DFT results

[PBEsol+DMFT] InTi₄NiSe₈ (F-43m, No. 216): calculated VBM–CBM gap = 0.00 eV
[HSE06] Cs2SnCl5Br (I4mm), on the lattice of Cs2GeCl5Br: calculated VBM–CBM gap = 3.68 eV
[PBEsol] BaLaMnRuO₆ (I-4, No. 82) (remark: doubtful: a missing or small moment may come from starting with too little spin, or none): DOS near E_F (about ±0.2 eV) = 0.712 states/eV per atom, DOS spin polarization near E_F = 16.82 %, largest atomic spin magnetic moment = 2.723 Bohr magnetons
[revTPSS] TiGeO₄ (I-4, No. 82): calculated VBM–CBM gap = 4.53 eV
[MACE-MPA-0 (machine-learned potential)] Fe₃Zn (I4/mmm, No. 139) (remark: doubtful: it relaxed to a cell whose proportions differ from the given one's by over 8%; without LO-TO splitting): ω_max(Γ) = 210 1/cm
[PET-OMAD-S (machine-learned potential)] Ga₂AlP₃ (Cm, No. 8), +2% (010) biaxial strain: mean atomic volume = 20.8 Å³ per atom
[r2SCAN] Ti₃IrCo₂ (P-3m1, No. 164) (remark: doubtful: it includes the strain energy of another functional's geometry): ΔE_f = -0.64 eV/atom
[PBEsol] moganite (silicon(IV) oxide), strained +3% in shear between [010] and [001] (remark: doubtful): hole effective mass m_h* harmonically averaged over directions = 2.954 m_e
[EAM (force field)] Ta₂Co (I4/mcm, No. 140), biaxially strained by +2% in the (110) plane, cell otherwise fixed: strain energy = 13.53 meV per atom, average in-plane stress (tensile positive) = 6.723 GPa
[PBEsol] La₂Ir₄GaSn₃ (P-4m2, No. 115): calculated VBM–CBM gap = 0.00 eV
[optB88-vdW] Ga₃AsTe₃ (R3m, No. 160), at 1.5 GPa: DOS near E_F (about ±0.2 eV) = 0.318 states/eV per atom
[HSE06] NaCl-type ytterbium monoarsenide: mean atomic volume = 25.4 Å³ per atom; vs measured: volume = 23.12 Å³/atom (diffraction)